{"compound": "Li5BiO", "space_group": "F-43m", "system": "at 2 GPa", "method": "PBE+D3(BJ)", "hole mass (harmonic mean over directions) [m_e]": 0.130}
{"compound": "hexagonal Al1 Ti1", "space_group": "P-6m2", "system": "+2% (0001) biaxial strain, out-of-plane dimension fixed", "method": "LDA", "lowest optical phonon at the zone centre (negative if imaginary) [cm⁻¹]": 179.2}
{"compound": "trigonal C2 Li2 Pd1", "space_group": "P-3m1", "method": "PBEsol", "density [g/cm³]": 3.724, "mean distance to the nearest neighbour [Å]": 1.790, "lattice constant a [Å]": 3.774, "lattice constant c [Å]": 5.217, "mean distance from the Li site to its 3 nearest neighbours [Å]": 2.222}
{"compound": "Ga7AlAs8", "space_group": "P-4m2", "method": "MACE-MPA-0 (machine-learned potential)", "volume [Å³/atom]": 23.6}
{"compound": "α-Ti", "system": "under biaxial strain of -2.4% in the (0001) plane", "method": "EAM (force field)", "lowest optical phonon at the zone centre (negative if imaginary) [cm⁻¹]": 111.7}
{"compound": "monoclinic ordered PbS0.5Se0.5", "space_group": "C2/m", "method": "PBE", "theoretical smallest direct gap [eV]": 0.260, "experiment": "PbS0.5Se0.5 (alloy, Fm-3m): band gap 0.33 eV (300 K)"}
{"compound": "LaMnCuGe2", "space_group": "I-4m2", "method": "PBE", "volume [Å³/atom]": 18.9}
{"compound": "rhombohedral Cr2 O3", "space_group": "R-3c", "system": "under biaxial strain of -0.5% in the (11-20) plane", "method": "PBEsol", "strain normal to the (11-20) plane [%]": 0.540}
{"compound": "cubic Hf2 Ni1", "space_group": "Fm-3m", "method": "PBEsol", "density [g/cm³]": 11.99, "mean distance to the nearest neighbour [Å]": 2.654, "lattice constant a [Å]": 6.129, "mean distance from the Hf site to its 4 nearest neighbours [Å]": 2.654}
{"compound": "rhombohedral Ge4 S1 Sn1 Te4", "space_group": "R3m", "method": "r2SCAN+rVV10", "remark": "doubtful: it includes the strain energy of another functional's geometry", "formation energy [eV/atom]": -0.13}
{"compound": "orthorhombic Ge1 Hf1 O4", "space_group": "Cmmm", "method": "r2SCAN", "electron effective mass [m_e]": 0.37}
{"compound": "orthorhombic ordered Sn0.75Ge0.25O2", "space_group": "Cmmm", "system": "under uniaxial strain of -2% in the [001] direction", "method": "PBE", "lattice constant a [Å]": 6.749, "lattice constant b [Å]": 6.765, "lattice constant c [Å]": 6.194, "density [g/cm³]": 6.539, "mean distance to the nearest neighbour [Å]": 1.988, "shortest distance from Sn to its first shell of neighbours [Å]": 2.054}
{"compound": "tetragonal Bi1 Ge1 S4 Sb1", "space_group": "I-4m2", "method": "PBEsol", "lattice constant a [Å]": 5.483, "lattice constant c [Å]": 10.76, "density [g/cm³]": 5.458, "mean distance to the nearest neighbour [Å]": 2.705}
{"compound": "monoclinic Ge2 Mo1 Nb1 Si2", "space_group": "Pm", "system": "+1.5% (001) biaxial strain, out-of-plane dimension fixed", "method": "PBEsol", "density of states within about 0.4 eV of the Fermi level [states/eV per atom]": 0.350}
{"compound": "TmFe6Au3Al", "space_group": "R-3c", "method": "PBE", "volume [Å³/atom]": 16.8}
{"compound": "tetragonal ordered AlP0.25As0.75", "space_group": "I-42m", "method": "r2SCAN", "theoretical smallest direct gap [eV]": 1.811}
{"compound": "tetragonal ordered Mg0.5Zn0.5O", "space_group": "P-4m2", "method": "HSE06", "theoretical band gap [eV]": 3.56, "experiment": "Mg0.5Zn0.5O (alloy): band gap 4.5 eV (film)"}
{"compound": "tetragonal ordered Sn0.125Si0.375Ge0.5", "space_group": "P-4m2", "method": "PBEsol", "energy relative to the I212121 order [meV/atom]": 7.640}
{"compound": "trigonal Au1 Cu2 I3", "space_group": "P3m1", "system": "under uniaxial strain of +2.4% in the [11-20] direction", "method": "PBE+D3(BJ)", "remark": "doubtful: the differences between the cells may be largely numerical noise or rounding", "hole mass (harmonic mean over directions) [m_e]": 0.345}
{"compound": "double perovskite Sr2NiMoO6", "space_group": "I4/m", "method": "HSE06", "largest spin moment on one atom [μB]": 1.727, "experiment": "ordered moment 1.92 μB (for Ni, 2 K, neutron powder diffraction)"}
{"compound": "hexagonal In1 La1 Pt1", "space_group": "P-62m", "method": "PW91", "remark": "doubtful: it includes the strain energy of another functional's geometry", "formation energy [eV/atom]": -0.98}
{"compound": "tetragonal Be2 C1 Li2 S1", "space_group": "P4mm", "method": "PBE+D3(BJ)", "remark": "without LO-TO splitting", "highest zone-center phonon [cm-1]": 734}
{"compound": "In3Al2BN6", "space_group": "Cm", "method": "HSE06@PBE", "theoretical smallest direct gap [eV]": 2.015}
{"compound": "trigonal Al1 In1 Se1 Te1", "space_group": "P3m1", "system": "+1.6% (0001) biaxial strain, out-of-plane dimension fixed", "method": "rev-vdW-DF2", "mean distance to the nearest neighbour [Å]": 2.678, "shortest distance from Se to its first shell of neighbours [Å]": 2.583, "longest distance from Se to its first shell of neighbours [Å]": 2.695}
{"compound": "cubic Ag1 Al1 Cs2 F6", "space_group": "Fm-3m", "method": "PBEsol", "Poisson's ratio (Hill average)": 0.391, "longitudinal speed of sound in a polycrystal [km/s]": 3.618, "transverse speed of sound in a polycrystal [km/s]": 1.529, "elastic Debye temperature [K]": 203.6}
{"compound": "CoCrGe2", "space_group": "P21", "system": "-3% uniaxial strain along [001]", "method": "PBE", "lattice constant a [Å]": 4.791, "lattice constant b [Å]": 4.681, "lattice constant c [Å]": 4.614, "density [g/cm³]": 8.222, "mean distance to the nearest neighbour [Å]": 2.387, "shortest distance from Co to its first shell of neighbours [Å]": 2.366}
{"compound": "Pb2BiTaO6", "space_group": "Pmm2", "method": "rev-vdW-DF2", "electron effective mass [m_e]": 0.54}
{"compound": "tetragonal Hf1 O6 Pb1 Sr2", "space_group": "I4/m", "method": "PW91", "volume [Å³/atom]": 14.7}
{"compound": "orthorhombic Nb1 O8 V3", "space_group": "Immm", "method": "PW91", "density of states within about 0.4 eV of the Fermi level [states/eV per atom]": 0.447, "spin polarisation near the Fermi level [%]": 88.69, "largest spin moment on one atom [μB]": 1.316}
{"compound": "rock-salt ZnO", "space_group": "Fm-3m", "system": "+0.8% biaxial strain in the (001) plane", "method": "HSE06@PBE", "theoretical band gap [eV]": 2.62, "experiment": "unstrained ZnO (hexagonal): band gap 3.3 eV (4 K, direct)"}
{"compound": "Li6CdIn5", "space_group": "P3m1", "method": "MACE-MPA-0 (machine-learned potential)", "formation energy [eV/atom]": -0.28}
{"compound": "MgTeO4", "space_group": "Cmcm", "method": "PBEsol", "remark": "doubtful", "mean distance from the Te site to its 4 nearest neighbours [Å]": 1.838}